{"compound": "Nb2MoZn", "space_group": "P4/mmm", "system": "ε_[110] = -2.25%, uniaxial", "method": "PET-OMat-S (machine-learned potential)", "remark": "without LO-TO splitting", "ω_max(Γ) [cm-1]": 239}
{"compound": "HgZn3S3Se", "space_group": "R3m", "method": "GGA-PBEsol", "remark": "without LO-TO splitting", "ω_max(Γ) [cm-1]": 301}
{"compound": "MnNi4Ga3", "space_group": "R-3m", "method": "r²SCAN", "remark": "without LO-TO splitting", "ω_max(Γ) [cm-1]": 252}
{"compound": "RuIrNiAl3", "space_group": "P3m1", "method": "PET-OMat-S (machine-learned potential)", "remark": "without LO-TO splitting", "ω_max(Γ) [cm-1]": 338}
{"compound": "4H hexagonal Ag", "system": "+2% biaxial strain in (0001), no Poisson relaxation", "method": "HSE", "remark": "without LO-TO splitting", "ω_max(Γ) [cm-1]": 140}
{"compound": "InAlN2", "space_group": "Pmm2", "method": "r²SCAN", "remark": "without LO-TO splitting", "ω_max(Γ) [cm-1]": 758}
{"compound": "Zr2GaAl3", "space_group": "R-3m", "method": "PET-MAD-S 1.6 (machine-learned potential)", "remark": "without LO-TO splitting", "ω_max(Γ) [cm-1]": 465}
{"compound": "SrAg5", "space_group": "F-43m", "method": "HSE", "remark": "without LO-TO splitting", "ω_max(Γ) [cm-1]": 201}
{"compound": "Na4BaAs2", "space_group": "R-3m", "method": "vdW-DF-cx", "remark": "without LO-TO splitting", "ω_max(Γ) [cm-1]": 230}
{"compound": "CrB-type YSi", "space_group": "Cmcm", "system": "+0.8% uniaxial strain along [100]", "method": "HSE", "remark": "without LO-TO splitting", "ω_max(Γ) [cm-1]": 349}
{"compound": "Rb2PtS2", "space_group": "Immm", "method": "GGA-PBEsol", "remark": "without LO-TO splitting", "ω_max(Γ) [cm-1]": 349}
{"compound": "Cu2Al3", "space_group": "P-3m1", "system": "ε_[11-20] = +2%, uniaxial", "method": "r²SCAN", "remark": "without LO-TO splitting", "ω_max(Γ) [cm-1]": 360}
{"compound": "BaMgAs2", "space_group": "P-6m2", "method": "SevenNet-0 (machine-learned potential)", "remark": "without LO-TO splitting", "ω_max(Γ) [cm-1]": 209}
{"compound": "Li2BaMg2Ga2", "space_group": "R-3m", "method": "HSE", "remark": "without LO-TO splitting", "ω_max(Γ) [cm-1]": 355}
{"compound": "PdNiF6", "space_group": "R-3", "system": "+2.25% shear strain between [0001] and [11-20]", "method": "HSE", "remark": "without LO-TO splitting", "ω_max(Γ) [cm-1]": 604}
{"compound": "wurtzite ZnO", "space_group": "P63mc", "system": "uniaxial [1-100] strain of +1%, laterally clamped", "method": "PET-OMAD-S+D3(BJ) (machine-learned potential)", "remark": "without LO-TO splitting", "ω_max(Γ) [cm-1]": 530, "observed": "ZnO (P63mc): highest zone-centre phonon = 552 cm⁻¹ (the silent B1 mode, at 10 K, by inelastic neutron scattering, on a single crystal)"}